compound & symmetry & case & observed & functional & result \\
\hline
SnSb & Immm & - & SnSb (alloy, R-3m): band gap = 0 eV (metallic, no gap) & DFT (PBE) & calculated energy band gap 0.00 eV \\
InGaSe2 & P63mc & sheet, 2 layers & - & HSE06@PBE & calculated direct gap Eg,dir 1.796 eV \\